{"formula": "Cd3Se2Te", "sg": "P3m1", "xc": "DFT-r2SCAN", "atomic volume [Å³/atom]": 30.9}
{"formula": "α-Ta5Si3", "case": "+1% biaxial strain in the (110) plane", "xc": "DFT-PBEsol", "atomic volume [Å³/atom]": 15.9, "measured": "unstrained Ta5Si3 (I4/mcm): volume 15.76 Å³/atom (diffraction)"}
{"formula": "tetragonal YMo4N5", "sg": "P4/mmm, no. 123", "case": "+1.5% uniaxial strain along [001]", "xc": "DFT-PBEsol", "atomic volume [Å³/atom]": 17.6}
{"formula": "monoclinic GeSiCSn", "sg": "Cm, no. 8", "case": "+1.5% uniaxial strain along [001]", "xc": "DFT-PBE", "atomic volume [Å³/atom]": 19.0}
{"formula": "orthorhombic Ba2SrTi3O9", "sg": "Cmmm, no. 65", "case": "+1.2% uniaxial strain along [100]", "xc": "rigid-ion Morse (force field)", "atomic volume [Å³/atom]": 12.6}
{"formula": "cubic Cu4SnIn", "sg": "F-43m, no. 216", "case": "at 8 GPa", "xc": "BLYP", "atomic volume [Å³/atom]": 15.5}
{"formula": "orthorhombic SiO2", "sg": "C222_1, no. 20", "xc": "DFT-PBE", "atomic volume [Å³/atom]": 15.7, "measured": "volume 15.08 Å³/atom (diffraction)"}
{"formula": "Ga4SbAs3", "sg": "P-43m", "xc": "PET-OMAD-S (machine-learned potential)", "atomic volume [Å³/atom]": 24.1}
{"formula": "Sc8P3I3", "sg": "C2/m", "case": "-0.5% uniaxial strain along [001]", "xc": "DFT-PBE", "atomic volume [Å³/atom]": 23.7}
{"formula": "orthorhombic Al3NP2", "sg": "C222, no. 21", "case": "-2% uniaxial strain along [100]", "xc": "DFT-PBEsol", "atomic volume [Å³/atom]": 16.3}
{"formula": "Zn5Se4Te", "sg": "I-4m2", "xc": "DFT-PBEsol", "atomic volume [Å³/atom]": 23.5}
{"formula": "MoCo", "sg": "R-3m", "case": "-1.5% biaxial strain in the (0001) plane", "xc": "DFT-PBE", "atomic volume [Å³/atom]": 13.1}
{"formula": "fcc Rh", "xc": "DFT (LDA)", "atomic volume [Å³/atom]": 13.3, "measured": "volume 13.75 Å³/atom (diffraction)"}
{"formula": "cubic perovskite BaTiO3", "xc": "WC", "atomic volume [Å³/atom]": 12.6, "measured": "volume 13.14 Å³/atom (298 K, diffraction)"}
{"formula": "AlN", "sg": "Fm-3m", "case": "-2% biaxial strain in the (001) plane", "xc": "DFT-PBEsol", "atomic volume [Å³/atom]": 8.1, "measured": "unstrained AlN (P63mc): volume 10.43 Å³/atom (diffraction)"}
{"formula": "orthorhombic TaTi2Al6", "sg": "C222, no. 21", "case": "at 20 GPa", "xc": "AM05", "atomic volume [Å³/atom]": 14.3}
{"formula": "TiBr4", "sg": "C2/c", "case": "+2.4% biaxial strain in the (001) plane", "xc": "r2SCAN+D3(BJ)", "atomic volume [Å³/atom]": 30.4, "measured": "unstrained TiBr4 (Pa-3): volume 35.67 Å³/atom (diffraction)"}
{"formula": "orthorhombic ordered Sn0.125Si0.375Ge0.5", "sg": "Amm2, no. 38", "case": "+2.4% biaxial strain in the (001) plane", "xc": "DFT-PBEsol", "atomic volume [Å³/atom]": 23.5}
{"formula": "LiCrF4", "sg": "I41/amd", "xc": "PBE+U", "atomic volume [Å³/atom]": 11.5}
{"formula": "orthorhombic Hf2ZrVSi4", "sg": "Pmmm, no. 47", "case": "at 12 GPa", "xc": "DFT-PBE", "atomic volume [Å³/atom]": 15.3}
{"formula": "cubic Mg3CuO4", "sg": "Pm-3m, no. 221", "xc": "DFT-r2SCAN", "atomic volume [Å³/atom]": 9.2}
{"formula": "orthorhombic W3VS8", "sg": "Pmm2, no. 25", "case": "-0.8% uniaxial strain along [100]", "xc": "PBE+D3(BJ)", "atomic volume [Å³/atom]": 17.0}
{"formula": "tetragonal TaFe4Ni5Al2", "sg": "P4/mmm, no. 123", "xc": "DFT-PBE", "atomic volume [Å³/atom]": 11.9}
{"formula": "BeCd4Zn3Te8", "sg": "Pm", "case": "+1% biaxial strain in the (100) plane", "xc": "DFT (LDA)", "atomic volume [Å³/atom]": 29.4}
{"formula": "hexagonal TiWAl", "sg": "P-6m2, no. 187", "xc": "DFT-PBE", "atomic volume [Å³/atom]": 16.0}
{"formula": "cubic LiZnAuSn", "sg": "F-43m, no. 216", "xc": "DFT (LDA)", "atomic volume [Å³/atom]": 16.6}
{"formula": "monoclinic Zr2N2O", "sg": "P2_1/m, no. 11", "case": "+3% biaxial strain in the (001) plane", "xc": "DFT-r2SCAN", "atomic volume [Å³/atom]": 13.3}
{"formula": "orthorhombic HfSn3O8", "sg": "C222, no. 21", "case": "-0.75% biaxial strain in the (001) plane", "xc": "DFT-r2SCAN", "atomic volume [Å³/atom]": 13.7}
{"formula": "rhombohedral ordered HgTe0.5S0.5", "sg": "R-3m, no. 166", "xc": "DFT-PBEsol", "atomic volume [Å³/atom]": 23.8}
{"formula": "bulk Janus 3R-MoSSe", "xc": "rev-vdW-DF2", "atomic volume [Å³/atom]": 19.4}
{"formula": "Ru2IrAg", "sg": "Pmm2", "case": "-1% biaxial strain in the (001) plane", "xc": "PET-OMAD-S (machine-learned potential)", "atomic volume [Å³/atom]": 14.1}
{"formula": "orthorhombic Ta6Cr3Mn3C2", "sg": "Imm2, no. 44", "xc": "DFT-PBE", "atomic volume [Å³/atom]": 13.4}